First-principles data

NaTbO2 in Imma; TASK; largest spin moment on one atom: 5.870 μB
C2 Cr1 N2 Nb3 in P3m1; PET-OMat-S (machine-learned potential); volume: 10.5 Å³ per atom
alpha-chromium metal, -1% (001) biaxial strain; TPSS; reflectance at 589 nm: 65.01 %; refractive index at 589 nm: 4.825; extinction coefficient at 589 nm: 4.607; refractive index at 193 nm: 0.614; extinction coefficient at 193 nm: 2.257 [expt.: unstrained Cr (Im-3m): refractive index 3.19 (at 633 nm)]
AlB2-type chromium diboride in P6/mmm, uniaxially strained by -0.5% along [0001]; rVV10; volume: 7.7 Å³ per atom [expt.: unstrained CrB2 (P6/mmm): volume 7.82 Å³/atom (diffraction)]
Ag3 Al1 Ga2 S5 Se1 in P1; PET-OMat-S (machine-learned potential); formation energy: -0.58 eV per atom
Ge4 Na2 O9 in Pca2_1; HSE06; density: 4.309 g/cm³; mean distance to the nearest neighbour: 1.815 Å; lattice constant a: 16.26 Å; lattice constant b: 4.775 Å; lattice constant c: 9.540 Å; mean distance from the Na site to its first shell of neighbours: 2.265 Å [expt.: Ge4 Na2 O9 (P63/m): density 4.435 g/cm³ (single crystal, X-ray density)]
C1 N1 Ta1 Ti3 in Amm2; r2SCAN; density of states within about 0.2 eV of the Fermi level: 0.406 states/eV per atom
tungsten digermanide (WGe2) in I4/mmm, +2.4% (001) biaxial strain; r2SCAN; volume: 15.6 Å³ per atom
perovskite thallium manganese fluoride; r2SCAN; net magnetic moment: 0.00 μB per atom
Hg2 Mg1 S1 Se2 in Cmc2_1; PET-MAD-S 1.6 (machine-learned potential) (remark: without LO-TO splitting); highest zone-center phonon frequency: 345 cm⁻¹
Mg5 S1 Te5 Zn1 in P3m1; LDA; formation energy: -0.82 eV per atom
Co2PtNi2Al5 in P4mm; mBEEF; formation energy: -0.80 eV per atom
Cs2 F6 N1 Na1 in Fm-3m; HSE06 (remark: doubtful); hole mass (harmonic mean over directions): 6.694 m_e
Ir6 Ti1 W1 in P-6m2; SevenNet-0 (machine-learned potential) (remark: without LO-TO splitting); highest zone-center phonon frequency: 191 cm⁻¹
F8 Hf1 In2 in C2/m; PET-MAD-S 1.6 (machine-learned potential); formation energy: -3.20 eV per atom
K2SrPbSi2O7 in P3; HSE06; calculated band gap: 4.62 eV
Co4 Ga3 V1 in Cmcm, at a pressure of 5 GPa; PBEsol; calculated band gap: 0.00 eV
Al2 Ga1 In3 Sb6 in Cm, Cm ordered phase, 50% dissimilar pairs; PET-MAD-S 1.6 (machine-learned potential); energy relative to the Pm order: 0.334 meV/atom
C4H20Cl6Ir2O6 in P-1, +0.8% biaxial strain in the (001) plane; r2SCAN+D3(BJ)-ATM (remark: doubtful); mean electron effective mass: 4.06 electron masses
Ge4 Ni2 Pd1 in R-3m; PBEsol; volume: 15.0 Å³ per atom
Ge1 Mg1 N1 Sr2 in P2_1/m; PET-OMat-S (machine-learned potential); volume: 24.5 Å³ per atom
Hf2 W7 in P-3m1, -1% (0001) biaxial strain; PET-OMAD-S (machine-learned potential); energy relative to the unstrained cell: 3.518 meV/atom; mean in-plane stress, positive in tension: -3.418 GPa
TiRh in P4/mmm, -2% biaxial strain in the (001) plane; GW (G0W0 from PBEsol); density of states within about 0.2 eV of the Fermi level: 1.008 states/eV per atom; mean Fermi velocity: 3.924 10⁵ m/s
Ba2 Co3 O5 in Immm; PBEsol; net magnetic moment: 0.68 μB per atom